PBEsol+D3(BJ)+SOC predicts that neutral antisite Al on the Sb sublattice in Al2GaAs2Sb [#156] (24-atom cell) has a theoretical gap between filled and empty levels of 0.000 eV.
PBE+D3(BJ) gives an atomically thin sheet of MoSeTe [#156] (1 layer) a mean distance to the nearest neighbour of 2.596 Å, a height between the outermost atoms of 3.494 Å and a lattice constant a of 3.387 Å.
GGA-PBE gives the 2-manganese tetraphosphide (010) surface [#2] (10.8 Å film) (remark: doubtful) a work function of 5.22 eV.
revPBE predicts that tungstenite (tungsten disulfide) [#194] has a theoretical smallest direct gap of 1.806 eV. In experiments on it, the smallest direct gap is 1.97 eV (roughly, as the A exciton's energy, at an unstated temperature, by spectroscopic ellipsometry, on exfoliated multilayer flakes).
PBE0 predicts that the YCeAg2Se4 (100) surface [#12] (12.3 Å film) has a largest spin moment on one atom of 0.989 μB.
GGA-PBEsol predicts that the zinc-blende boron phosphide (110) surface [#216] (6.4 Å film) has an electron affinity of 5.23 eV.
r2SCAN+D4 gives a neutral Li vacancy in LiNO3 [R-3c] (30-atom cell) a net spin moment of the cell of 1 μB and a largest spin moment on one atom of 0.043 μB.
GGA-PBEsol gives L12 FeNi3 a density of states within about 0.2 eV of the Fermi level of 0.742 states/eV per atom, a mean Fermi velocity of 2.971 10⁵ m/s, a spin polarisation near the Fermi level of -57.47 % and a largest spin moment on one atom of 2.832 μB. In experiments on FeNi3 (Pm-3m), the ordered moment is 2.97 μB (Cu3Au type, for Fe, ordered, neutron diffraction).
GGA-PBEsol gives a neutral vacant In site (site 2 of 2) in Al5In2AsSb6 [#1] (28-atom cell) a theoretical widest gap near the Fermi level of 0.430 eV and a theoretical gap between filled and empty levels of 0.000 eV.
r2SCAN meta-GGA gives neutral antisite Mo on the S sublattice (next to 2 Mo and 1 W) in Mo2WTaS8 [#25] (24-atom cell) a density of states within about 0.4 eV of the Fermi level of 0.224 states/eV per atom.
HSE03 predicts that the (11-20) surface of Ga5P3As2 [R3m] (7.9 Å film) has an electron affinity of 3.86 eV.
PET-OMAD-S (machine-learned potential) gives ordered Al0.75In0.25As0.25Sb0.75 [#6] a formation energy of -0.14 eV per atom.
DFT-LDA predicts that I incorporated on the S sublattice (site 1 of 3) in ordered Hf0.5Zr0.5S1.5Se0.5 [#156] (1 in 12) (remark: doubtful) has a net spin moment of the cell of 0.333 μB and a largest spin moment on one atom of 0.036 μB.
GGA-PBEsol gives a sheet of GeSe2 an ionization potential of 4.94 eV.
HSE06 hybrid DFT predicts that the silicon-XII (10-10) surface (8.9 Å film, hydrogen-capped) has an ionization potential of 5.05 eV.
GGA-PBE predicts that the neutral Y self-interstitial in TiYGe [#129] (24-atom cell, from the pure elements) (remark: doubtful: it includes the strain energy of another functional's geometry) has a formation energy of 3.94 eV.
r2SCAN meta-GGA predicts that Ni3CoHf6Si6 [#8] has a volume of 15.0 Å³ per atom.
PBE+D3 predicts that epsilon-SnAg3 [#59] (remark: doubtful: it includes the strain energy of another functional's geometry) has a formation energy of -0.03 eV per atom. When it is measured, the formation enthalpy is -16.8 kJ/mol (298 K).
DFT-LDA gives the cobalt aluminide (11-20) surface [#166] (4.1 Å film) a density of states within about 0.2 eV of the Fermi level of 1.385 states/eV per atom, a spin polarisation near the Fermi level of -47.25 % and a largest spin moment on one atom of 1.140 μB.
r2SCAN+rVV10 predicts that an atomically thin sheet of Sb2Se2Te [#160] (2 layers) (remark: doubtful) has an ionization potential of 5.61 eV.
PET-OMat-S (machine-learned potential) predicts that Au3CoTh2 [#187] has a highest zone-centre vibration of the computed cell of 159.2 cm⁻¹.
vdW-DF-cx gives Hg incorporated on the Ga sublattice (site 1 of 4) in ordered GaSe0.75S0.25 [#156] (1 in 16) a theoretical widest gap near the Fermi level of 0.640 eV and a theoretical gap between filled and empty levels of 0.000 eV.
PET-MAD-S 1.6 (machine-learned potential) predicts that the neutral Mg self-interstitial in Cu3Mg3As4 [#215] (40-atom cell, from the pure elements) has a formation energy of -1.62 eV.
vdW-DF-cx predicts that the matlockite-type BaFCl (100) surface (11.1 Å film) (remark: doubtful: it includes the strain energy of another functional's geometry) has a surface energy of 0.63 J/m².
HSE06@PBE gives the AlIn2As3 (100) surface [#119] (4.3 Å film) an electron affinity of 3.36 eV.
PBE+D3(BJ) gives an atomically thin sheet of TaTiS2Te2 [#12] (2 layers) a mean distance to the nearest neighbour of 2.548 Å, a height between the outermost atoms of 10.28 Å and a mean spacing of the layers of 6.457 Å.
GGA-PBEsol predicts that a sheet of HfSSe [P-3m1] (1 layer) has a theoretical band gap of 0.72 eV.
GGA-PBEsol gives NiFeB2 [#38] a density of states within about 0.2 eV of the Fermi level of 0.456 states/eV per atom, a mean Fermi velocity of 3.009 10⁵ m/s, a spin polarisation near the Fermi level of 5.86 % and a largest spin moment on one atom of 0.946 μB.
SevenNet-l3i5 (machine-learned potential) gives LiGeTaO5 [Pnma] a shear modulus (Hill average) of 48.66 GPa, a Young's modulus (Hill average) of 126.0 GPa and a highest zone-centre vibration of the computed cell of 919.2 cm⁻¹.
r2SCAN meta-GGA gives the (11-20) surface of InGaBAs3 [P3m1] (5.9 Å film) an electron affinity of 4.65 eV.
GGA-PBEsol gives the (001) surface of Mo [Im-3m] (7.8 Å film) a work function of 4.08 eV. Experimentally, the (001) surface of Mo (Im-3m) has a work function of 4.53 eV (bcc, single crystal, (001) face).
GGA-PBE predicts that In2S2Se [#5] has a theoretical band gap of 0.00 eV.